At the HSE06 level, TiTa2Nb3N6 (P3m1) shows a theoretical bandgap of 0.0 eV.
At the r²SCAN level, defect stannite ZnIn2Se4 (I-42m) shows an atomic volume of 28 A^3/atom. Measurements on ZnIn2Se4 (I-4) find a volume of 26.60 Å³/atom (diffraction).
According to r2SCAN+SOC, ordered Hf0.5Zr1.5Pd (P4mm) has a formation energy of -0.5 eV per atom.
According to r²SCAN, AlBiS2 (P2/c) has an electronic DOS in a window of about ±0.2 eV centered on the Fermi energy of 0.107 states/eV per atom.
At the HSE06 level, TiCuAl4 (P3m1) shows a theoretical bandgap of 0.0 eV.
At the HSE06 level, Pt3Pd3Ag3InGa2 (Cmm2) shows an atomic volume of 16 A^3/atom.
According to PET-MAD-S 1.6 (machine-learned potential), ScPdSn (P63mc) has a G_VRH of 37.24 GPa, a VRH Young's modulus of 97.80 GPa, an elastic stiffness coefficient c11 of 176.6 GPa, an elastic stiffness coefficient c12 of 99.31 GPa, an elastic stiffness coefficient c13 of 60.34 GPa and an elastic stiffness coefficient c33 of 81.79 GPa.
According to HSE06, TaRhCo (P63/mmc) (ε_biax = +3% in the (0001) plane) has an atomic volume of 14 A^3/atom.
At the r²SCAN level, TiZnBi (I4/mmm) shows a lowest zone-center optical phonon frequency (negative if imaginary) of 67.44 cm-1.
At the r²SCAN level, Rh3Sn (P63/mmc) shows an atomic volume of 15 A^3/atom.
According to PBEsol, L12 Pd3Sn (Pm-3m) (-1.5% biaxial strain in the (111) plane) has a lowest zone-center optical phonon frequency (negative if imaginary) of 114.1 cm-1.
According to mBEEF, La3ScO (Pm-3m) has an electronic DOS in a window of about ±0.2 eV centered on the Fermi energy of 0.925 states/eV per atom.
At the r²SCAN level, In2BP3 (I-4m2) shows a hole eff. mass (directional harmonic avg.) of 0.194 mₑ.
At the LDA level, GaAl2As3 (C222) (remark: without LO-TO splitting) shows a highest Γ-point phonon frequency of 383 cm-1.
At the N12 level, ordered Cd0.25Zn0.25Hg0.5Se0.25Te0.75 (Cm) shows a bulk modulus K of 41 GPa.
According to vdW-DF3-opt1, KInSe2 (P-3m1) has a Debye temperature from elastic constants of 238.9 K.
At the RPA@r2SCAN level, ordered CdSi0.5Ge0.5P2 (I-4) shows a mixing energy relative to CdGeP2 and CdSiP2 in the I-42d structure of -1.084 meV per atom.
According to WC, Cd3Se2Te (P3m1) (+3% biaxial strain in the (0001) plane) has a theoretical bandgap of 0.2 eV.
At the PBEsol level, ordered Mg0.2Hg0.8S (I-4m2) shows an elastic stiffness coefficient c44 of 24.27 GPa, a VRH Poisson's ratio of 0.377, a polycrystalline longitudinal elastic wave velocity v_l of 3.493 km/s, a transverse sound velocity v_t of the polycrystalline aggregate of 1.555 km/s and a Debye temperature from elastic constants of 179.2 K.
At the PBEsol level, ordered Ge2.5Sn0.5N4 (R-3m) shows a G_VRH of 150.6 GPa, a VRH Young's modulus of 367.1 GPa, an elastic stiffness coefficient c11 of 447.8 GPa, an elastic stiffness coefficient c12 of 122.9 GPa and an elastic stiffness coefficient c13 of 87.39 GPa.
According to SCAN, chalcopyrite CdGeAs2 (+3% uniaxial strain parallel to [110]) has an E_strained − E_unstrained of 5.216 meV per atom and a σ (uniaxial, tension positive) of 2.233 GPa.
According to r²SCAN, Ti3Ta2NbV3Ru3 (Cmm2) (remark: without LO-TO splitting) has a highest Γ-point phonon frequency of 319 cm-1.
According to HSE06, RuPtO4 (Cmmm) (P = 6 GPa) (remark: doubtful: the run may have ended in a false, metastable or unconverged electronic or spin state) has an electronic DOS in a window of about ±0.2 eV centered on the Fermi energy of 0.220 states/eV per atom.
According to PBEsol, KCuH2 (I-42d) has an ε_s of 10.
According to LDA, PdCuSb2 (P-3m1) (remark: doubtful) has an average electron speed at the Fermi level of 7.141 10⁵ m/s.
At the SCAN+rVV10 level, Cd4Zn4S5Se3 (P3m1) shows a hole eff. mass (directional harmonic avg.) of 0.405 mₑ.
According to PBEsol, K3HCl2 (P-3m1) (-0.75% uniaxial strain parallel to [11-20]) (remark: without LO-TO splitting) has a highest Γ-point phonon frequency of 615 cm-1.
At the TM level, Lu2O3 (P-3m1) (at 8 GPa) shows an atomic volume of 12 A^3/atom. When Lu2O3 (I213) at ambient pressure is measured, the volume is 13.94 Å³/atom (diffraction).
At the PBEsol level, Zn4SbPN6 (Cm) shows a hole eff. mass (directional harmonic avg.) of 0.849 mₑ, a G_VRH of 77.91 GPa, a VRH Young's modulus of 201.7 GPa, a VRH Poisson's ratio of 0.294 and a polycrystalline longitudinal elastic wave velocity v_l of 6.697 km/s.
At the r²SCAN level, InGa3Al2P2As4 (P1) shows an average distance from In to its 4 nearest neighbors of 2.584 angstrom.
According to PBEsol, ZrZnBi (I4/mmm) has a lowest zone-center optical phonon frequency (negative if imaginary) of 60.91 cm-1.
According to MS2, Zr2MoC2N (P-3m1) has a formation energy of -0.9 eV per atom.